| compound | space group | system | functional | remark | top zone-centre optical mode [1/cm] | measured |
|---|---|---|---|---|---|---|
| Ba1 N2 Sr4 Te2 | C2/m | - | r²SCAN+D3(BJ) | without LO-TO splitting | 451 | - |
| Ag1 B1 Hg2 Se4 | I-4 | +1.6% biaxial strain in the (001) plane | DFT (LDA) | without LO-TO splitting | 542 | - |
| Al1 Fe2 Zr2 | Immm | +3% uniaxial strain along [100], other dimensions held | HSE12 | without LO-TO splitting | 321 | - |
| Te | P3$_{1}$21 | - | hybrid DFT (HSE06) | without LO-TO splitting | 158 | highest zone-centre phonon = 141 cm⁻¹ (Raman at room temperature) |
| Sc3Se2Te2 | C2/m | - | SevenNet-l3i5 (machine-learned potential) | without LO-TO splitting | 220 | - |
| Rb2Au2Se3S | Amm2 | - | PET-OMat-S (machine-learned potential) | without LO-TO splitting | 298 | - |
| zircon-type ScVO$_{4}$ | I4$_{1}$/amd | at 8 GPa | DFT (PBEsol) | without LO-TO splitting | 966 | ScVO4 (I41/amd) at ambient pressure: highest zone-centre phonon = 914.2 cm⁻¹ (powder, Raman) |
| Ge1 Mo1 Si1 | P3$_{2}$12 | at 9 GPa | PET-OMat-S+D3(BJ) (machine-learned potential) | without LO-TO splitting | 392 | - |
| Rh2Cu3 | R-3m | +0.5% biaxial strain in the (0001) plane | DFT (PBEsol) | without LO-TO splitting | 259 | - |
| rutile-type ZrO$_{2}$ | - | +3% biaxial strain in the (001) plane | DFT (r2SCAN) | without LO-TO splitting | 728 | unstrained ZrO2 (monoclinic, P21/c): highest zone-centre phonon = 757 cm⁻¹ (highest Raman-active mode, Raman spectroscopy) |
| Cu1 In1 Sn1 | P4$_{2}$/mmc | - | DFT (PBEsol) | without LO-TO splitting | 170 | - |
| Cu3 Pt1 Ta2 | R-3m | - | EAM (force field) | without LO-TO splitting | 348 | - |
| Hg1 Pb1 S3 Te2 Zn3 | Cm | - | hybrid DFT (HSE06) | without LO-TO splitting | 314 | - |
| Te1 Zr1 | P-6m2 | -1.5% uniaxial strain along [11-20] | DFT (r2SCAN) | without LO-TO splitting | 205 | - |
| Co2 Mg1 Sc1 Y1 | I-4m2 | - | DFT (r2SCAN) | without LO-TO splitting | 340 | - |
| Ba2 Ca1 O3 S3 Zn3 | R3 | -3% biaxial strain in the (0001) plane | DFT (r2SCAN) | without LO-TO splitting | 554 | - |
| Ag2 Cu2 La1 Lu1 Zn6 | Imm2 | +0.8% biaxial strain in the (010) plane | DFT (r2SCAN) | without LO-TO splitting | 231 | - |
| F6 Pb1 Sr1 | R-3m | on the lattice of SrGeF6 | DFT (r2SCAN) | without LO-TO splitting | 669 | - |
| Al3 As5 Ga1 In1 | Imm2 | - | DFT (r2SCAN) | without LO-TO splitting | 385 | - |
| Bi1 S4 Sb3 Te2 | Cm | +2% uniaxial strain along [010], other dimensions held | rVV10 | without LO-TO splitting | 234 | - |
| Co4 Mn1 Sc1 | F-43m | - | DFT (PBEsol) | without LO-TO splitting | 383 | - |
| Co1 Si1 | Pnma | -1.2% biaxial strain in the (001) plane | MACE-MPA-0 (machine-learned potential) | without LO-TO splitting | 393 | unstrained Co1 Si1 (P213): highest zone-centre phonon = 420 cm⁻¹ (single crystal, infrared reflectivity) |
| ε-Cu$_{3}$Sn | Pmmn | -3.6% biaxial strain in the (010) plane, other dimensions held | DFT (PBEsol) | without LO-TO splitting | 272 | - |
| w-BN | P6$_{3}$mc | +1.5% shear strain between [11-20] and [1-100] | non-SCC DFTB (tight binding) | without LO-TO splitting | 964 | unstrained BN (hexagonal, P63/mmc): highest zone-centre phonon = 1370 cm⁻¹ (Lorentz oscillator parameters from literature infrared data) |